Calculated properties

When ZnIn4P4S in R3m is calculated with MACE-MPA-0 (machine-learned potential), the volume is 25.6 Å³ per atom. We ran GGA-PBEsol on HfW in Fd-3m and found that its volume is 17.7 Å³ per atom. In experiments on unstrained AgInS2 (I-42d), the volume is 24.16 Å³/atom (diffraction). We ran DFT-LDA on tetragonal silver indium sulfide (under biaxial strain of -4.5% in the (001) plane) and found that its volume is 22.7 Å³ per atom. We ran LC-ωPBE on Rb2VF4 in I4/mmm and found that its volume is 17.6 Å³ per atom.